First-principles data

* AlIn2P2As in P3m1, on the lattice of Ga2AlP2As: PBE bulk modulus B 116 GPa
* Zn2GeSiN4 in P21: HSE06@PBE computed smallest valence-to-conduction band gap at the same k-point 4.184 eV
* TaSi5C6 in P3m1, +2% biaxial strain in the (0001) plane: r2SCAN+rVV10 DOS within ~0.4 eV of E_F 0.147 states/eV per atom
* Al2GaInO6 in R3, -0.75% biaxial strain in the (0001) plane: PBEsol strain energy 1.780 meV atom⁻¹, average in-plane stress (σ_xx + σ_yy)/2 (tensile > 0) -3.564 GPa
* Ge2SiN4 in P21/m, +1% uniaxial strain along [100]: SevenNet-l3i5 (machine-learned potential) strain energy 0.757 meV atom⁻¹, uniaxial stress σ (positive in tension) 2.047 GPa
* SrZn2Sb2 in P-3m1, at 2 GPa: PBEsol unit cell dimension a 4.421 Å, unit-cell edge length c 7.486 Å, ρ 6.054 g/cm^3, mean distance to the closest neighbouring atom 2.773 Å, d_min(Zn–first shell) 2.654 Å, largest Zn–ligand distance in the first coordination shell 2.738 Å [expt.: SrZn2Sb2 (P-3m1) at ambient pressure: a = 4.503, c = 7.721 Å (polycrystal)]
* AlGa2BN4 in R3m: PET-OMat-S (machine-learned potential) elastic modulus C44 97.20 GPa
* Te2Ta2Se9 in Fdd2: PBEsol effective mass of electrons 0.74 m0
* TaBiPb2O6 in Fm-3m: PBE volume per atom 15.8 Å³/atom
* Co6MgSi4Ge2 in P3m1, -2% biaxial strain in the (0001) plane: SevenNet-l3i5 (machine-learned potential) strain energy 10.62 meV atom⁻¹, average in-plane stress (σ_xx + σ_yy)/2 (tensile > 0) -7.147 GPa
* SnPbI4 in R-3m: rev-vdW-DF2 volume per atom 41.7 Å³/atom
* GaScN2 in R-3m: PBE (remark: without LO-TO splitting) highest-frequency Γ mode without LO–TO splitting 620 cm-1
* SnTi2ZrTe8 in C2/m, -1.5% uniaxial strain along [010]: PBE+D3(BJ) DOS within ~0.4 eV of E_F 0.518 states/eV per atom, strain energy 0.832 meV atom⁻¹, uniaxial stress σ (positive in tension) -0.640 GPa
* Ba2AlNbO6 (barium aluminum niobate) in Fm-3m: PBEsol (remark: without LO-TO splitting) highest-frequency Γ mode without LO–TO splitting 749 cm-1
* MoIrSi in F-43m: LDA volume per atom 16.0 Å³/atom
* CsRbBr2 in P4/mmm: PBEsol E_f -1.87 eV per atom
* Au (gold): EAM (force field) Hill-averaged shear modulus G_H 27.54 GPa, Hill Young's modulus E_H 78.31 GPa, elastic modulus C11 186.5 GPa, elastic modulus C12 157.5 GPa, elastic modulus C44 42.21 GPa, Poisson's ratio (Voigt–Reuss–Hill average) 0.422 [expt.: shear modulus = 27.6 GPa, Young's modulus = 81 GPa (hard), C11 = 186 GPa (fcc), C12 = 163.8 GPa (single crystal), C44 = 42 GPa (fcc), Poisson's ratio = 0.42 (fcc)]
* SnPbCl4 in R-3m, -3.6% biaxial strain in the (11-20) plane: MACE-MPA-0 (machine-learned potential) strain energy 12.13 meV atom⁻¹, average in-plane stress (σ_xx + σ_yy)/2 (tensile > 0) -2.062 GPa
* Cu2V6CO in P4/mmm, +3% biaxial strain in the (001) plane, other dimensions held: PET-OMAD-S (machine-learned potential) strain energy 29.14 meV atom⁻¹, average in-plane stress (σ_xx + σ_yy)/2 (tensile > 0) 12.47 GPa
* rutile titanium dioxide in P42/mnm: LDA (VWN) computed smallest valence-to-conduction band gap at the same k-point 1.800 eV [expt.: smallest direct gap = 3.2 eV (rutile)]
* Cd5ZnSe6 in R3: PBE computed smallest valence-to-conduction band gap at the same k-point 0.597 eV
* ZnMg5O6 in P2/m: rigid-ion Morse (force field) volume per atom 9.4 Å³/atom
* HfMo2N3 in P63/mmc, +3% biaxial strain in the (11-20) plane, other dimensions held: r²SCAN DOS within ~0.4 eV of E_F 0.358 states/eV per atom, strain energy 45.55 meV atom⁻¹, average in-plane stress (σ_xx + σ_yy)/2 (tensile > 0) 21.86 GPa
* ZrHfSi2O8 in C222: PBEsol unit cell dimension a 5.254 Å, lattice constant b 9.837 Å, unit-cell edge length c 5.254 Å, ρ 5.551 g/cm^3, mean distance to the closest neighbouring atom 1.831 Å
* FeNbB in P-62m: LDA (remark: doubtful) largest local spin magnetic moment μ_spin 0.000 μ_B
* Al2GaBAs4 in Cm: HSE06@PBE computed smallest valence-to-conduction band gap at the same k-point 0.926 eV
* Cs3NbO8 in I-42m, on the lattice of Rb3NbO8: HSE06@PBE computed energy gap 5.20 eV
* Ni2GeO4 (nickel germanate) in Fd-3m, spins alternating (001) planes: PBEsol+U computed smallest valence-to-conduction band gap at the same k-point 1.929 eV
* HgMnBa2S4 in P4/mmm, +4.5% shear strain between [100] and [001]: HSE06 computed energy gap 0.00 eV
* AgTaO3 (silver tantalate) in R-3c, +1.5% uniaxial strain along [0001], other dimensions held: PBEsol lowest zone-center optical phonon frequency (negative if imaginary) 45.39 cm-1, ⟨ε_∞⟩ 7.026, isotropically averaged refractive index n(λ → ∞) 2.651
* Ni2CoMn in Pmm2: PET-OMat-S (machine-learned potential) (remark: without LO-TO splitting) highest-frequency Γ mode without LO–TO splitting 284 cm-1
* CrNb4N5 in C2/m: PET-OMat-S (machine-learned potential) E_f -0.82 eV per atom